* LiScO₂ (P6₃/mmc, No. 194): RPA@r²SCAN heat of formation -3.10 eV atom⁻¹
* Ni₂TiHfSi₂ (R3m, No. 160), -1.5% biaxial strain parallel to (0001), zero out-of-plane strain: DD-r²SCANH calculated E_g^dir 1.446 eV
* Ga₂S₃ (gallium sesquisulfide) (R3̄m, No. 166): rVV10 volume 19.6 Å^3/atom [observed: Ga2S3 (Cc): volume = 21.34 Å³/atom (294 K, diffraction)]
* NiMo₄Ta (P3m1, No. 156): r2SCAN density of states N(E) averaged over approximately E_F ± 0.2 eV 1.022 states/eV per atom
* Hf2TiS6 (R-3), at 2 GPa: r²SCAN+rVV10 calculated E_g^dir 1.136 eV
* La2Co2Ge (R-3m): MACE-MPA-0 (machine-learned potential) (remark: doubtful: the cell is unstable against strain in DFT) G_Hill 22.38 GPa, Young's modulus E in the Hill approximation 59.05 GPa, C11 113.2 GPa, C12 38.53 GPa, C13 31.31 GPa, C33 74.16 GPa
* ZnZr₃P (Cmcm, No. 63), in the unit cell of Zr₃SiP: PET-MAD-S 1.6 (machine-learned potential) (remark: doubtful: it relaxed to a cell whose proportions differ from the given one's by over 8%) bulk modulus 124 GPa
* As₂SeSBr₂ (Pm, No. 6): HSE06+D3 calculated energy band gap 1.70 eV
* ScSbIn₂O₆ (R3, No. 146): MACE-MPA-0 (machine-learned potential) heat of formation -2.05 eV atom⁻¹
* In₇Te (Fm3̄m, No. 225): r²SCAN+SOC (remark: doubtful: it includes the strain energy of another functional's geometry) heat of formation -0.02 eV atom⁻¹
* Ag₃Ti₄ (I4/mmm, No. 139): WC density of states N(E) averaged over approximately E_F ± 0.2 eV 0.597 states/eV per atom
* AuGa₃O₆ (P1̄, No. 2), in the unit cell of Sc₃AuO₆: r2SCAN (remark: doubtful) electron band mass 0.23 m0